DFT results

- Ga$_{2}$GeS$_{4}$ (space group C2/m, No. 12): HSE06 theoretical least direct gap 1.34 eV
- Cd$_{3}$Se$_{2}$S (space group Cc, No. 9): HSE06 theoretical least direct gap 1.64 eV, theoretical band gap with spin-orbit coupling 1.54 eV, density 5.26 g/cm³, energy above competing phases 4 meV/atom
- Ca$_{2}$TiO$_{4}$ (calcium titanium oxide) (space group I4/mmm, No. 139): HSE06 theoretical least direct gap 3.82 eV, density 3.70 g/cm³, energy above competing phases 68 meV/atom
- Sr$_{2}$Bi$_{2}$S$_{5}$ (strontium bismuth sulfide) (space group Pnma, No. 62): HSE06 theoretical least direct gap 2.20 eV, theoretical band gap with spin-orbit coupling 1.59 eV
- KSO$_{2}$Br (space group Pmmn, No. 59): HSE06 theoretical least direct gap 2.69 eV
- Sc$_{11}$Ga$_{20}$ReO$_{48}$ (scandium gallium rhenium oxide) (space group F222, No. 22): HSE06 theoretical least direct gap 2.38 eV
- SrGa2B2O7 (space group Cmcm): HSE06 theoretical least direct gap 6.12 eV, theoretical band gap with spin-orbit coupling 5.97 eV, density 4.25 g/cm³, energy above competing phases 2 meV/atom
- Cu$_{2}$HgGeTe$_{3}$S (space group Cm, No. 8): HSE06 theoretical least direct gap 0.49 eV
- BN (space group Fmm2): HSE06 theoretical least direct gap 5.92 eV [expt.: BN (hexagonal (layered), P63/mmc): smallest direct gap 6.42 eV (film, 300 K, photocurrent excitation spectroscopy)]
- pseudowollastonite-type strontium metasilicate: HSE06 theoretical least direct gap 6.53 eV
- Bi$_{2}$MgSnO$_{6}$ (bismuth magnesium tin oxide) (space group P2$_{1}$/c, No. 14): HSE06 theoretical least direct gap 4.18 eV
- Zr$_{3}$V(P$_{2}$O$_{7}$)$_{4}$ (space group P1, No. 1): HSE06 theoretical least direct gap 2.93 eV
- Sr$_{6}$PbO$_{8}$ (strontium lead oxide) (space group Fm-3m, No. 225): HSE06 theoretical least direct gap 3.07 eV
- Sr$_{2}$ZnMoO$_{6}$ (strontium zinc molybdenum oxide) (space group P2$_{1}$/c, No. 14): r2SCAN theoretical least direct gap 2.72 eV
- cesium tungstate (space group Pnma, No. 62): HSE06 theoretical least direct gap 6.40 eV
- ScMoO$_{4}$ (scandium molybdenum oxide) (space group P2/c, No. 13): HSE06 theoretical least direct gap 1.73 eV
- ZnNiTe3O8 (space group C2): HSE06 theoretical least direct gap 4.42 eV, theoretical band gap with spin-orbit coupling 4.32 eV
- CuCd$_{2}$GaS$_{4}$ (copper cadmium gallium sulfide) (space group Cm, No. 8): HSE06 theoretical least direct gap 1.27 eV, theoretical band gap with spin-orbit coupling 1.25 eV, density 4.39 g/cm³, energy above competing phases 67 meV/atom
- GaTiTaO$_{6}$ (gallium titanium tantalum oxide) (space group P4$_{2}$nm, No. 102): HSE06 theoretical least direct gap 3.51 eV
- YAlSe$_{3}$ (yttrium aluminum selenide) (space group P2$_{1}$/c, No. 14): HSE06 theoretical least direct gap 2.67 eV
- silver hexafluorotantalate (space group Fm-3m, No. 225): HSE06 theoretical least direct gap 5.41 eV
- PbAs2O6 (space group P-31m): HSE06 theoretical least direct gap 4.21 eV, theoretical band gap with spin-orbit coupling 3.64 eV
- Sr$_{2}$AgScO$_{4}$ (strontium silver scandium oxide) (space group P4/mmm, No. 123): HSE06 theoretical least direct gap 3.24 eV, theoretical band gap with spin-orbit coupling 3.12 eV
- InAsO$_{3}$ (space group Pnma, No. 62): HSE06 theoretical least direct gap 3.52 eV
- CuGa$_{5}$Se$_{8}$ (copper gallium selenide) (space group C2, No. 5): HSE06 theoretical least direct gap 1.46 eV, theoretical band gap with spin-orbit coupling 1.41 eV
- LiTlHPO$_{3}$ (space group C2, No. 5): HSE06 theoretical least direct gap 5.28 eV
- Ca$_{3}$SnTe$_{4}$ (calcium tin telluride) (space group P4/mmm, No. 123): r2SCANh theoretical least direct gap 1.15 eV, theoretical band gap with spin-orbit coupling 1.00 eV, density 4.77 g/cm³, energy above competing phases 12 meV/atom
- rutile SnO2 (space group P42/mnm): HSE06 theoretical least direct gap 2.93 eV, theoretical band gap with spin-orbit coupling 2.93 eV, density 6.94 g/cm³, energy above competing phases -458 meV/atom [expt.: band gap 3.6 eV (bulk), band gap 3.6 eV (n-type), density 7 g/cm³ (tetragonal)]
- Sr$_{3}$Ga$_{3}$Ge$_{2}$NbO$_{14}$ (space group P321, No. 150): HSE06 theoretical least direct gap 5.28 eV, theoretical band gap with spin-orbit coupling 5.18 eV, density 4.95 g/cm³, energy above competing phases -8 meV/atom
- HgCdSeS (space group Cc, No. 9): HSE06 theoretical least direct gap 0.92 eV, theoretical band gap with spin-orbit coupling 0.86 eV
- AsSe$_{2}$ (space group C2, No. 5): HSE06 theoretical least direct gap 1.89 eV, theoretical band gap with spin-orbit coupling 1.73 eV
- YCu$_{3}$Te$_{3}$ (yttrium copper telluride) (space group R-3, No. 148): HSE06 theoretical least direct gap 1.77 eV, theoretical band gap with spin-orbit coupling 0.98 eV [expt.: YCu3Te3 (trigonal, P-3): band gap 0.72 eV (thermal gap from conductivity)]